Calculated properties

[HISS] RhPoBr, neutral missing polonium atom in a sheet, 36-atom cell: calculated max. energy gap near E_F = 1.534 eV, calculated ε(lowest unoccupied) − ε(highest occupied) = 1.534 eV
[r²SCANh] Sr₂FeTaO₆ (Fm3̄m, #225), nitrogen-on-oxygen substitution, 1 in 24 (remark: not the ground state): calculated max. energy gap near E_F = 1.314 eV, calculated ε(lowest unoccupied) − ε(highest occupied) = 1.314 eV, total spin moment per cell = 19 Bohr magnetons, largest local magnetic moment (spin contribution) = 4.151 Bohr magnetons; vs expt.: Sr2FeTaO6 (alloy, Pnma): band gap = 2.08 eV (nanostructure, diffuse reflectance)
[LMBJ] Cd₄ZnTe₅ (Cm, #8), neutral missing tellurium atom (site 1 of 5), 30-atom cell: calculated max. energy gap near E_F = 1.753 eV, calculated ε(lowest unoccupied) − ε(highest occupied) = 1.753 eV; vs expt.: Cd0.8Zn0.2Te (alloy, F-43m): optical gap = 1.57 eV (300 K, transmission cut-on energy, optical transmission)
[hybrid DFT (HSE06)] MgCd6S3Te4 (R3m), neutral Te-on-S antisite (site 1 of 3), 42-atom cell: calculated max. energy gap near E_F = 1.023 eV, calculated ε(lowest unoccupied) − ε(highest occupied) = 1.023 eV
[DFT (r2SCAN)] SnGe₃SeTe₃ (Cm, #8), neutral germanium-on-tin antisite defect, 48-atom cell: calculated max. energy gap near E_F = 0.350 eV, calculated ε(lowest unoccupied) − ε(highest occupied) = 0.350 eV
[hybrid DFT (HSE06)] FrAsTeO₆ (P312, #149), fluorine-on-oxygen substitution, 1 in 18: calculated max. energy gap near E_F = 1.843 eV, calculated ε(lowest unoccupied) − ε(highest occupied) = 1.527 eV, total spin moment per cell = 1 Bohr magnetons, largest local magnetic moment (spin contribution) = 0.195 Bohr magnetons
[CAM-B3LYP] In₃GaAs₂Sb₂ (Amm2, #38) (remark: doubtful): calculated max. energy gap near E_F = 1.760 eV, calculated ε(lowest unoccupied) − ε(highest occupied) = 1.760 eV
[HSE12s] InAl₂B₃N₆ (Cm, #8), neutral missing aluminum atom (4-fold site), 36-atom cell (remark: doubtful: the moment doesn't fit the electron count, so bands are partly filled on this k-mesh): calculated max. energy gap near E_F = 1.412 eV, calculated ε(lowest unoccupied) − ε(highest occupied) = 0.000 eV, total spin moment per cell = 2 Bohr magnetons, largest local magnetic moment (spin contribution) = 0.585 Bohr magnetons